Compound & Space group & Method & Average volume per atom [A^3/atom] & experiment \\
\hline
Rb$_4$KBi$_2$ & R$\bar{3}$m, #166 & r²SCAN+rVV10 & 47.4 & - \\
CaSO$_{4}$ (calcium sulfate) & Cmcm & r2SCAN & 13.8 & volume 12.76 Å³/atom (diffraction) \\